DFT results

At the r2SCAN+rVV10 level, NaCrBr3 (R3c) shows a largest local moment of 3.63 Bohr magnetons, a volume magnetization μ_0M of 0.36 T, an abs((N_↑ − N_↓)/(N_↑ + N_↓)) at E_F of 100 % and a lowest energy among non-FM spin configurations, referenced to FM of 18.1 meV per magnetic atom.

As measured, CaFeO3 (Pnma) has an ordered moment of 3.5 μB (for Fe, the larger of two Fe moments, in a spiral model, at 15 K, by neutron diffraction, on a powder). According to PBE, calcium ferrate(IV) (CaFeO₃) (Pnma, orthorhombic) has a largest local moment of 2.63 Bohr magnetons, a volume magnetization μ_0M of 0.74 T, an abs((N_↑ − N_↓)/(N_↑ + N_↓)) at E_F of 24 % and a lowest energy among non-FM spin configurations, referenced to FM of 31 meV per magnetic atom.

According to r2SCAN, the gadolinium manganese boride GdMn₂B₆ (Immm, orthorhombic) has a largest local moment of 7.00 Bohr magnetons, a volume magnetization μ_0M of 0.00 T, an abs((N_↑ − N_↓)/(N_↑ + N_↓)) at E_F of 0.0 % and a lowest energy among non-FM spin configurations, referenced to FM of -120 meV per magnetic atom.

At the r2SCAN+U level, rutile molybdenum dioxide (P4₂/mnm, tetragonal) shows a largest local moment of 1.24 Bohr magnetons, a volume magnetization μ_0M of 0.67 T, an abs((N_↑ − N_↓)/(N_↑ + N_↓)) at E_F of 100 % and a lowest energy among non-FM spin configurations, referenced to FM of 54 meV per magnetic atom.

According to r2SCAN, the thallium iron oxide TlFeO₂ (I-42d, tetragonal) has a largest local moment of 3.49 Bohr magnetons, a volume magnetization μ_0M of 0.00 T and a lowest energy among non-FM spin configurations, referenced to FM of -464 meV per magnetic atom.

According to r2SCAN, manganese(II) chloride (MnCl₂) (P-31m, trigonal) has a largest local moment of 4.43 Bohr magnetons, a volume magnetization μ_0M of 0.30 T and a lowest energy among non-FM spin configurations, referenced to FM of -54 meV per magnetic atom.

At the r2SCAN level, CrRu intermetallic (Cmcm, orthorhombic) shows a largest local moment of 2.86 Bohr magnetons, a volume magnetization μ_0M of 0.00 T, an abs((N_↑ − N_↓)/(N_↑ + N_↓)) at E_F of 0.0 % and a lowest energy among non-FM spin configurations, referenced to FM of -257 meV per magnetic atom.

According to r2SCAN+U, LiMnPO₅ (C2, monoclinic) has a largest local moment of 2.50 Bohr magnetons, a volume magnetization μ_0M of 0.00 T and a lowest energy among non-FM spin configurations, referenced to FM of -14 meV per magnetic atom.

According to r2SCAN, the thorium manganese copper germanide ThMnCuGe₂ (P4₂/mmc, tetragonal) has a largest local moment of 3.48 Bohr magnetons, a volume magnetization μ_0M of 0.43 T, an abs((N_↑ − N_↓)/(N_↑ + N_↓)) at E_F of 32 % and a lowest energy among non-FM spin configurations, referenced to FM of 58 meV per magnetic atom.

Experimentally, RbMnF4 (phase not stated) has an ordered moment of 2.97 μB (for Mn, 1.5 K, neutron powder diffraction). At the r2SCAN+U level, the rubidium manganese fluoride RbMnF₄ (Pbam, orthorhombic) shows a largest local moment of 3.30 Bohr magnetons, a volume magnetization μ_0M of 0.50 T and a lowest energy among non-FM spin configurations, referenced to FM of 0.0 meV per magnetic atom.

At the r2SCAN+U+rVV10 level, the zinc iron chloride ZnFeCl₄ (R-3m, rhombohedral) (remark: the magnetic order is undecided) shows a largest local moment of 3.62 Bohr magnetons, a volume magnetization μ_0M of 0.37 T and a lowest energy among non-FM spin configurations, referenced to FM of 0.0 meV per magnetic atom.

At the r2SCAN+U level, LaFe₂AsF₄ (C2/m, monoclinic) shows a largest local moment of 3.20 Bohr magnetons, a volume magnetization μ_0M of 0.00 T and a lowest energy among non-FM spin configurations, referenced to FM of -95.1 meV per magnetic atom.

At the r2SCAN level, the sodium iron oxide Na₆Fe₄O₉ (C2, monoclinic) shows a largest local moment of 3.57 Bohr magnetons, a volume magnetization μ_0M of 0.00 T and a lowest energy among non-FM spin configurations, referenced to FM of -277 meV per magnetic atom.

At the r2SCAN+U level, the cadmium manganese oxide CdMn₃O₄ (P6₃mc, hexagonal) shows a largest local moment of 4.04 Bohr magnetons, a volume magnetization μ_0M of 0.00 T and a lowest energy among non-FM spin configurations, referenced to FM of -80 meV per magnetic atom.

At the r2SCAN+U level, Li3CuFe2O6 (C2/m) shows a largest local moment of 3.99 Bohr magnetons, a volume magnetization μ_0M of 0.00 T and a lowest energy among non-FM spin configurations, referenced to FM of -7 meV per magnetic atom.

When MnSc2Se4 (Fd-3m) is measured, the ordered moment is 3.57 μB (for Mn, 1.25 K, neutron powder diffraction) and the saturation moment per atom is 0.6786 μB (single crystal, in a saturating field, 0.5 K, pulsed-field magnetization to 23 T). At the r2SCAN+rVV10 level, spinel MnSc₂Se₄ shows a largest local moment of 4.28 Bohr magnetons, a volume magnetization μ_0M of 0.00 T and a lowest energy among non-FM spin configurations, referenced to FM of -6 meV per magnetic atom.